At the HISS level, MnGa4 (space group Im-3m) (-1% biaxial strain in the (001) plane) shows a calculated E_gap of 0.00 eV. In the lab, unstrained MnGa4 (Im-3m) shows a band gap of 0 eV (a metal, no gap). At the HSE12s level, LiLaSTe (space group R-3m, #166) (+1.5% equibiaxial strain in (10-10)) shows a calculated E_gap of 2.79 eV. According to HSE06, AlInSc2N4 (space group P3m1, #156) has a calculated E_gap of 2.86 eV. According to r2SCANh, HfS3 (space group P21/m, #11) ([100], [010] shear strain component = +3.6%) has a calculated E_gap of 1.86 eV. As measured, unstrained HfS3 (ZrSe3 type, P21/m) has an optical gap of 2.8 eV (optical absorption). At the HSE06 level, Mo2Ti (space group P4/nmm, #129) shows a calculated E_gap of 0.00 eV. At the B3LYP level, GdSeF (space group P4/nmm, #129) shows a calculated E_gap of 1.98 eV. At the DD-r2SCANH level, MoK2OF5 (space group I4mm, #107) shows a calculated E_gap of 7.00 eV. At the HSE06 level, ordered Sn0.5Si0.5O2 (space group Cmmm, #65) shows a calculated E_gap of 4.11 eV. According to M06-SX, B2 AlIr (space group Pm-3m, #221) (+0.75% equibiaxial strain in (110)) has a calculated E_gap of 0.00 eV. At the mTASK level, BiYNa2Te3Se (space group Pm, #6) shows a calculated E_gap of 2.67 eV. At the r2SCAN level, Ni3La2Ge (space group R-3m, #166) shows a calculated E_gap of 0.00 eV. According to HSE06, BaSrCa2O2S2 (space group P3m1) has a calculated E_gap of 4.31 eV. According to PBEsol, GaLa3O6 (space group Cmc21, #36) (at 12 gigapascals) has a calculated E_gap of 4.04 eV. According to rVV10, NbSnS2Se2 (space group P-3m1) (+1.2% biaxial strain in the (0001) plane) has a calculated E_gap of 0.00 eV. At the HSE06 level, Sr3ZnN2O (space group P4/mmm) (on the lattice of Ba3ZnN2O) shows a calculated E_gap of 1.34 eV. At the r2SCAN level, MgAs2 (space group I4122, #98) shows a calculated E_gap of 1.17 eV. At the WC level, Hf2Mn3Ir (space group R-3m) (remark: not the ground state) shows a calculated E_gap of 0.00 eV. At the r2SCAN0 level, YInSc2N4 (space group R3m, #160) shows a calculated E_gap of 2.72 eV. At the LDA level, black P (space group Cmce, #64) ([100], [001] shear strain component = +1.5%) shows a calculated E_gap of 0.00 eV. In experiments on unstrained P (orthorhombic black phosphorus (A17), Cmce), the band gap is 0.35 eV. At the HSEsol level, CdZr2 (space group I4/mmm, #139) shows a calculated E_gap of 0.00 eV. At the v2-sregTM level, In2Al3N5 (space group R3m) (+2% biaxial strain in the (0001) plane, other dimensions held) shows a calculated E_gap of 1.08 eV. According to r2SCANh, ordered Sc0.5In0.5N (space group R3m, #160) (+1.5% strain along the [0001] axis, no transverse cell relaxation) has a calculated E_gap of 2.14 eV. According to HSE06, AlSiCN (space group P3m1) has a calculated E_gap of 4.50 eV. At the HSE06 level, BiGaCdTe (space group R3m, #160) shows a calculated E_gap of 0.00 eV.